We ran HSE06 on AgMn3N (space group P-4m2) and found that its density of electronic states g(E) within roughly 0.4 eV on either side of the Fermi level is 0.328 states/eV per atom and its maximum site-projected spin moment is 3.953 μB. Experimentally, AgMn3N (Pm-3m) has an ordered moment of 3.1 μB (powder, for Mn, 4.2 K, neutron diffraction).